Calculated properties

compound	symmetry	case	functional	remark	result	observed
PSY	Pnma, No. 62	-	r2SCAN+rVV10	-	net moment 0.00 μB per atom	-
GeO3Zn ilmenite	-	-	Boltzmann equation in r2SCAN	-	share of the lattice thermal conductivity that is tunnelling between modes at 300 K by the Boltzmann equation in r2SCAN 3.88 %; ratio of the best direction's lattice thermal conductivity to the worst's at 300 K by the Boltzmann equation in r2SCAN 1.52; lattice thermal conductivity in its worst direction at 300 K by the Boltzmann equation in r2SCAN 7.02 W/(m K); mean width of the phonons, as a share of their frequency, at 300 K by the Boltzmann equation in r2SCAN 1.80 %; mean lattice thermal conductivity in r2SCAN at 300 K 9.44 W/(m K)	-
Ca2CuPd2	Immm, No. 71	-	r2SCAN meta-GGA	-	mean ε2 of the transitions between bands from 800 to 2500 nm 23.0; mean absorption of a small sphere in water from 700 to 1350 nm 9.0 μm² per μm³; mean absorption of a small sphere in water from 400 to 700 nm 23.2 μm² per μm³	-
BeGe2N4Zn	Pc, No. 7	temperature: 300	r2SCAN meta-GGA	-	lattice thermal conductivity along c at 300 K by the Boltzmann equation in r2SCAN 45.23 W/(m K)	-
rhombohedral perovskite AlLaO3	-	-	r2SCANh	-	static permittivity 25.9	static permittivity 23 (rhombohedral perovskite, 298 K)
TiTa2O6	P-1	(010) surface	r2SCAN meta-GGA	-	surface energy 1.34 J/m²	-
O4PSc	Cmcm, No. 63	-	r2SCAN+U	-	net moment 0.00 μB per atom	-
CuNbO3	C2/m, No. 12	-	HSE06 hybrid DFT	-	volume 14.1 Å³ per atom	volume 13.54 Å³/atom (diffraction)
Co2Fe6Mn	C2/m, No. 12	-	phonons alone in PBEsol, with the spins held in order, at 300 K	-	phonon-limited mean free path of electrons at 300 K 5.91 nm; phonon-limited resistivity at 300 K 16.97 μΩ cm	-
CoCuLi2O4	Imma, No. 74	-	r2SCAN meta-GGA	-	largest atomic moment 0.96 μB; magnetisation 0.00 T; lead of parallel spins over the best other order -21 meV per magnetic atom	-
FeGe3La	I4mm, No. 107	-	r2SCAN, with independent particles	-	film's extinction coefficient k at 365 nm 2.77; film's refractive index n at 365 nm 2.90	-
CdFeO4	P2/c, No. 13	-	r2SCAN meta-GGA	without scattering by spins	lattice thermal conductivity along a at 300 K by the Boltzmann equation in r2SCAN 2.58 W/(m K); lattice thermal conductivity along b at 300 K by the Boltzmann equation in r2SCAN 1.92 W/(m K); lattice thermal conductivity along c at 300 K by the Boltzmann equation in r2SCAN 4.84 W/(m K); mean lattice thermal conductivity with one isotope of each element at 300 K by the Boltzmann equation in r2SCAN 3.12 W/(m K); lattice thermal conductivity in its best direction at 300 K by the Boltzmann equation in r2SCAN 4.84 W/(m K)	-